At the DFT-PBEsol level, N6Ta5V (space group P-6, hexagonal) shows a min. optical phonon freq. at Γ (imag. as negative) of 149.6 cm^-1.
At the PBEsol+D3 level, ordered Ga0.4Al0.6N (space group Imm2, orthorhombic) (P = 10 GPa) shows a computed min. direct gap of 3.344 eV. Measurements on Ga0.4Al0.6N (alloy, P63mc) find a band gap of 5.0 eV (film, 10 K, band-edge photoluminescence peak).
According to HSE12, cubic BaO3Zr has a volume per atom of 15 Å³/atom. In the lab, it shows a volume of 14.73 Å³/atom (diffraction).
At the r²SCAN+D4+SOC level, Na3Ca3AsSb2 (space group P-62m) (remark: doubtful) shows an electron band mass of 0.30 m_0.